Simulation summary

According to DFT (PBEsol), RhRu3 in P-6m2 has a density of states within about 0.2 eV of the Fermi level of 0.837 states/eV per atom, a mean Fermi velocity of 5.523 10⁵ m/s, a shear modulus (Hill average) of 187.5 GPa, a Young's modulus (Hill average) of 473.7 GPa, an elastic constant C11 of 599.8 GPa and an elastic constant C12 of 206.2 GPa.

At the r2SCAN meta-GGA level, gamma-CuTi-type ZrAg shows a density of states within about 0.2 eV of the Fermi level of 0.540 states/eV per atom and a mean Fermi velocity of 5.072 10⁵ m/s.

At the DFT-LDA level, IrCu2 in I4/mmm shows a density of states within about 0.2 eV of the Fermi level of 0.879 states/eV per atom and a mean Fermi velocity of 3.798 10⁵ m/s.

According to LAK, TiAl2 in Cmcm has a density of states within about 0.2 eV of the Fermi level of 0.641 states/eV per atom.

At the DFT (PBEsol) level, α-Al shows a density of states within about 0.2 eV of the Fermi level of 0.391 states/eV per atom, a mean Fermi velocity of 14.95 10⁵ m/s, a shear modulus (Hill average) of 34.63 GPa, a Young's modulus (Hill average) of 91.20 GPa, an elastic constant C11 of 122.0 GPa and an elastic constant C12 of 63.49 GPa. When it is measured, the shear modulus is 25 GPa (fcc, 298 K), the Young's modulus is 72 GPa (fcc, 293 K), the C11 is 108 GPa (fcc, single crystal, 298 K) and the C12 is 60.7 GPa (300 K).

At the DFT (PBE) level, NiAs-type PtSn in P6_3/mmc shows a density of states within about 0.2 eV of the Fermi level of 0.393 states/eV per atom and a mean Fermi velocity of 9.225 10⁵ m/s.

According to DFT (PBE), ordered Ti0.5Zr0.5N in P-6m2 (on the lattice of HfZrN2) has a density of states within about 0.2 eV of the Fermi level of 0.330 states/eV per atom.

According to DFT (PBE), ordered Ti0.25Zr0.75N in P4/mmm (on the lattice of HfZr3N4) has a density of states within about 0.2 eV of the Fermi level of 0.399 states/eV per atom.

According to PBE+SOC, rocksalt HfN in Fm-3m has a density of states within about 0.2 eV of the Fermi level of 0.306 states/eV per atom and a mean Fermi velocity of 10.62 10⁵ m/s.

At the AM05 level, ZrC in Fm-3m (on the lattice of TaC) shows a density of states within about 0.2 eV of the Fermi level of 0.136 states/eV per atom, a Drude plasma energy (mean over directions) of 3.619 eV and a resistivity times mean free path, ρλ (mean over directions) of 25.56 10⁻¹⁶ Ω m².

At the DFT (PBEsol) level, B2 TiRu in Pm-3m (at 9 GPa) shows a density of states within about 0.2 eV of the Fermi level of 0.267 states/eV per atom, a mean Fermi velocity of 6.984 10⁵ m/s, a shear modulus (Hill average) of 130.2 GPa, a Young's modulus (Hill average) of 337.0 GPa, an elastic constant C11 of 506.0 GPa and an elastic constant C12 of 155.5 GPa.

According to LAK, InGaNAs in R3m has a density of states within about 0.2 eV of the Fermi level of 0.206 states/eV per atom.

According to GFN1-xTB (tight binding), TaSi3C4 in P3m1 has a density of states within about 0.2 eV of the Fermi level of 0.357 states/eV per atom, a shear modulus (Hill average) of 90.92 GPa, a Young's modulus (Hill average) of 233.4 GPa, an elastic constant C11 of 331.1 GPa, an elastic constant C12 of 120.9 GPa and an elastic constant C13 of 86.76 GPa.

According to PBE+D3, Lu in P63/mmc (at 0.5 GPa) has a density of states within about 0.2 eV of the Fermi level of 1.581 states/eV per atom and a mean Fermi velocity of 3.322 10⁵ m/s.

According to BLYP, AlB2-type ZrB2 in P6/mmm has a density of states within about 0.2 eV of the Fermi level of 0.107 states/eV per atom.

According to AM05, fcc Ir (+3.6% uniaxial strain along [001]) has a density of states within about 0.2 eV of the Fermi level of 0.936 states/eV per atom, a mean Fermi velocity of 7.772 10⁵ m/s, a Drude plasma energy (mean over directions) of 10.51 eV, a Drude plasma energy (in the basal plane) of 10.43 eV, a Drude plasma energy (along c) of 10.68 eV and a resistivity times mean free path, ρλ (mean over directions) of 3.722 10⁻¹⁶ Ω m². As measured, Ir (Fm-3m) has a product of resistivity and mean free path of 3.8 10⁻¹⁶ Ω m² (film, 295 K, by Fuchs' model, Fuchs-Sondheimer fit of resistivity against thickness).